Simulation summary

formula, symmetry, case, functional, cell volume per atom [Å^3/atom], experimental value
Ag2InN2I, I-4m2, +1% biaxial strain in the (001) plane, GGA-PBEsol, 17.4, -
NaLiNbSe2, P3m1, -, vdW-DF-cx, 22.1, -
hexagonal Sr₃BPO₃, "P6₃/mmc, hexagonal", -, SevenNet-0 (machine-learned potential), 19.6, volume = 19.02 Å³/atom (diffraction)
trigonal ReSSe, "P3m1, trigonal", -, PBE+D3(BJ), 17.9, -
monoclinic HfWO₄, "Pc, monoclinic", +1% (001) biaxial strain, LDA, 10.6, -
cubic MoAg₆, "Fm3̄m, cubic", -1% axial strain in the [111] direction, EAM (force field), 19.0, -
AlBAs2, R3m, +1.2% uniaxial strain along [1-100], GGA-PBE, 18.8, -
B1 HfN, -, -, GGA-PBEsol, 11.3, volume = 11.53 Å³/atom (diffraction)
trigonal ordered Si₀.₅Ge₀.₅, "P3m1, trigonal", -, GGA-PBE, 22.1, -
tetragonal Ba₃Zr₂O₇, "I4/mmm, tetragonal", -, optB88-vdW, 16.5, -
orthorhombic Pb₂SnS₂Te, "Immm, orthorhombic", -, GGA-PBEsol, 27.3, -
monoclinic GaAl₂P₃, "Cc, monoclinic", -, GFN1-xTB (tight binding), 21.8, -
CoNiC2, P4/mmm, -, LDA, 7.5, -
tetragonal SnSi₂Ge₃, "I4̄m2, tetragonal", +3% (001) biaxial strain, GFN1-xTB (tight binding), 25.1, -
HgGaSeTe, C2, -, GGA-PBE, 39.1, -
Se, Pm-3m, -, GGA-PBEsol, 21.6, "Se (P21/c): volume = 28.47 Å³/atom (173 K, diffraction)"